Computed values

Task: estimate the r²SCAN+rVV10 result for BN in Fmm2.
Answer: average volume per atom 8.9 Å³/atom
In experiments on BN (F-43m), the volume is 5.91 Å³/atom (diffraction).

Q: What does PBEsol give for TaNbC₂ in P-6m2 ((0001) in-plane biaxial strain of +0.8%)?
A: The average volume per atom is 13.0 Å³/atom.

Task: estimate the PBE result for Ge₄Si in C2/m.
Answer: average volume per atom 23.2 Å³/atom

Q: What does PBEsol give for Ru5Si3 in Pbam (-0.8% biaxial strain in the (001) plane)?
A: The average volume per atom is 12.6 Å³/atom.